Calculated properties

compound  space group  case  functional  remark  result  observed
B2 cobalt aluminide  -  -  HSE06 hybrid DFT  -  C44 165.7 GPa; ν (Hill average) 0.203; aggregate compressional wave velocity VP 7.952 km/s; aggregate shear-wave velocity VS 4.854 km/s; θD from elastic constants 715.6 K  Debye temperature 630 K (calorimetric, adiabatic low-temperature calorimetry)
Ir8Li3CuGe4  I4/mmm  -  PET-OMAD-S (machine-learned potential)  -  C44 80.96 GPa; ν (Hill average) 0.309; aggregate compressional wave velocity VP 4.510 km/s; aggregate shear-wave velocity VS 2.369 km/s; θD from elastic constants 336.0 K  -
trigonal Hf1 Mg1 Ti3 Zr3  P3m1, No. 156  -  PET-MAD-S 1.6 (machine-learned potential)  -  C44 21.98 GPa; ν (Hill average) 0.365; aggregate compressional wave velocity VP 4.292 km/s; aggregate shear-wave velocity VS 1.979 km/s; θD from elastic constants 240.8 K  -
hexagonal Au1 Pb1  P63/mmc, No. 194  on the lattice of AuSn  PET-OMat-S (machine-learned potential)  -  C44 29.05 GPa; ν (Hill average) 0.430  -
Sc3TiO  Pm-3m  -  DFT (PBEsol)  not the ground state  C44 68.76 GPa; ν (Hill average) 0.285; aggregate compressional wave velocity VP 6.388 km/s; aggregate shear-wave velocity VS 3.502 km/s; θD from elastic constants 451.6 K  -
Ti2Ag2CoCuAl2  P-4m2  -  r2SCAN meta-GGA  doubtful  C44 86.82 GPa; largest local spin magnetic moment μ_spin 1.593 μ_B; orbital magnetic moment μL of the most magnetic species 0.058 μ_B; ν (Hill average) 0.366; aggregate compressional wave velocity VP 5.281 km/s; aggregate shear-wave velocity VS 2.427 km/s  -
rhombohedral Al3 B1 Ga1 N5  R3m, No. 160  -  PET-OMAD-S (machine-learned potential)  -  C44 97.14 GPa; ν (Hill average) 0.300; Vickers hardness predicted by an empirical model 14.55 GPa; aggregate compressional wave velocity VP 9.258 km/s; aggregate shear-wave velocity VS 4.947 km/s; θD from elastic constants 769.8 K  -
tetragonal Mn3 Ru1 Si4 Y2  P-4m2, No. 115  -  PET-OMat-S (machine-learned potential)  -  C44 84.85 GPa; ν (Hill average) 0.262; aggregate compressional wave velocity VP 6.314 km/s; aggregate shear-wave velocity VS 3.587 km/s; θD from elastic constants 471.2 K  -
Y2Rh5P2  P4/mmm  -  DFT (PBEsol)  -  C44 100.2 GPa; ν (Hill average) 0.277; aggregate compressional wave velocity VP 5.692 km/s; aggregate shear-wave velocity VS 3.163 km/s; θD from elastic constants 419.0 K  -
rhombohedral Ba1 P2 Ta1  R-3m, No. 166  -  PET-OMat-S (machine-learned potential)  -  C44 71.68 GPa; ν (Hill average) 0.247; aggregate compressional wave velocity VP 4.658 km/s; aggregate shear-wave velocity VS 2.699 km/s; θD from elastic constants 315.4 K  -
rhombohedral C3 N2 Ta1 Zr4  R-3m, No. 166  -  PET-OMAD-S (machine-learned potential)  -  C44 181.8 GPa; ν (Hill average) 0.239; aggregate compressional wave velocity VP 7.272 km/s; aggregate shear-wave velocity VS 4.261 km/s; θD from elastic constants 615.2 K  -
Fe2Co3Cu3  P-4m2  -  PET-OMat-S (machine-learned potential)  -  C44 109.6 GPa; ν (Hill average) 0.312; aggregate compressional wave velocity VP 5.391 km/s; aggregate shear-wave velocity VS 2.820 km/s; θD from elastic constants 417.1 K  -
tetragonal Ge1 Mn2 Ru4 Si1  P4/mmm, No. 123  -  SevenNet-0 (machine-learned potential)  -  C44 51.02 GPa; ν (Hill average) 0.412; aggregate compressional wave velocity VP 5.666 km/s; aggregate shear-wave velocity VS 2.194 km/s; θD from elastic constants 312.9 K  -
tetragonal Ag4 Au1  I4/m, No. 87  -  SevenNet-l3i5 (machine-learned potential)  -  C44 29.29 GPa; ν (Hill average) 0.398; aggregate compressional wave velocity VP 3.383 km/s; aggregate shear-wave velocity VS 1.393 km/s; θD from elastic constants 178.8 K  -
tetragonal Fe3 Rh5  P4/mmm, No. 123  -  PET-OMat-S (machine-learned potential)  -  C44 186.5 GPa; ν (Hill average) -0.057; aggregate compressional wave velocity VP 4.864 km/s; aggregate shear-wave velocity VS 3.531 km/s; θD from elastic constants 485.1 K  -
rhombohedral Cu1 In1 S2  R-3m, No. 166  -  MACE-MPA-0+D3(BJ) (machine-learned potential)  -  C44 2.87 GPa; ν (Hill average) 0.411  -
cubic Mn1 Pt12 Zn3  Im-3m, No. 229  -  DFT (PBEsol)  -  C44 111.3 GPa; largest local spin magnetic moment μ_spin 3.592 μ_B; ν (Hill average) 0.344; aggregate compressional wave velocity VP 4.413 km/s; aggregate shear-wave velocity VS 2.151 km/s; θD from elastic constants 295.0 K  -
rhombohedral Cd1 Cr2 Ge1 O6  R3, No. 146  on the lattice of CdCr2SnO6  SevenNet-0 (machine-learned potential)  -  C44 50.28 GPa; ν (Hill average) 0.302; aggregate compressional wave velocity VP 6.038 km/s; aggregate shear-wave velocity VS 3.215 km/s; θD from elastic constants 471.6 K  -
trigonal Cr3 Mo4 Nb2  P-3m1, No. 164  -  MACE-MPA-0 (machine-learned potential)  -  C44 126.4 GPa; ν (Hill average) 0.356; aggregate compressional wave velocity VP 6.679 km/s; aggregate shear-wave velocity VS 3.156 km/s; θD from elastic constants 428.7 K  -
hexagonal Al3 Mo1  P63/mmc, No. 194  -  EAM (force field)  -  C44 13.30 GPa; ν (Hill average) 0.345  -
cubic Pt3 Si1  Pm-3m, No. 221  -  r2SCAN meta-GGA  -  C44 74.55 GPa; ν (Hill average) 0.377; aggregate compressional wave velocity VP 4.439 km/s; aggregate shear-wave velocity VS 1.971 km/s; θD from elastic constants 270.9 K  -
hexagonal Cs4 P1 Rb2 Sb1  P-6m2, No. 187  -  PET-MAD-S 1.6 (machine-learned potential)  -  C44 4.81 GPa; ν (Hill average) 0.302; aggregate compressional wave velocity VP 2.248 km/s; aggregate shear-wave velocity VS 1.197 km/s; θD from elastic constants 108.9 K  -
rhombohedral Al4 Ga1 P1 Sb4  R3m, No. 160  -  MACE-MPA-0 (machine-learned potential)  -  C44 23.72 GPa; ν (Hill average) 0.300; Vickers hardness predicted by an empirical model 3.978 GPa; aggregate compressional wave velocity VP 4.708 km/s; aggregate shear-wave velocity VS 2.518 km/s; θD from elastic constants 276.4 K  -
rhombohedral Li1 O3 U1  R-3c, No. 167  -  r2SCAN meta-GGA  -  C44 75.10 GPa; largest local spin magnetic moment μ_spin 0.893 μ_B; ν (Hill average) 0.301; aggregate compressional wave velocity VP 5.280 km/s; aggregate shear-wave velocity VS 2.818 km/s; θD from elastic constants 400.3 K  -
rhombohedral Co1 F6 Mn1  R-3, No. 148  -  vdW-DF2  not the ground state  C44 49.02 GPa; largest local spin magnetic moment μ_spin 2.779 μ_B; ν (Hill average) 0.155; aggregate compressional wave velocity VP 4.530 km/s; aggregate shear-wave velocity VS 2.895 km/s; θD from elastic constants 408.9 K  -
ScNiGa5  P4/mmm  -  SevenNet-0 (machine-learned potential)  -  C44 5.34 GPa; ν (Hill average) 0.426; aggregate compressional wave velocity VP 3.667 km/s; aggregate shear-wave velocity VS 1.315 km/s; θD from elastic constants 174.3 K  -
SrMg4Ag5  P4/mmm  -  DFT (PBEsol)  -  C44 29.90 GPa; ν (Hill average) 0.325; aggregate compressional wave velocity VP 3.838 km/s; aggregate shear-wave velocity VS 1.954 km/s; θD from elastic constants 241.7 K  -
hexagonal Ag1 Al2 Cu1 O4  P-6m2, No. 187  -  MACE-MPA-0 (machine-learned potential)  -  C44 35.14 GPa; ν (Hill average) 0.308  -
hexagonal Fe4 Ga1 In1 N2  P-6m2, No. 187  -  r2SCAN meta-GGA  doubtful  C44 56.19 GPa; ν (Hill average) 0.335; aggregate compressional wave velocity VP 5.580 km/s; aggregate shear-wave velocity VS 2.783 km/s; θD from elastic constants 412.5 K  -
tetragonal Co1 Fe5 Pt4  P4/mmm, No. 123  -  PET-OMat-S (machine-learned potential)  -  C44 103.3 GPa; ν (Hill average) 0.322; aggregate compressional wave velocity VP 4.679 km/s; aggregate shear-wave velocity VS 2.396 km/s; θD from elastic constants 335.6 K  -
trigonal Ca1 In2 Li2 Y1  P-3m1, No. 164  -  PET-OMat-S (machine-learned potential)  -  C44 15.07 GPa; ν (Hill average) 0.259; aggregate compressional wave velocity VP 3.691 km/s; aggregate shear-wave velocity VS 2.105 km/s; θD from elastic constants 236.7 K  -
Nb2MoAu2  I4/mmm  -  PET-MAD-S 1.6 (machine-learned potential)  -  C44 40.33 GPa; ν (Hill average) 0.373; aggregate compressional wave velocity VP 4.176 km/s; aggregate shear-wave velocity VS 1.877 km/s; θD from elastic constants 244.3 K  -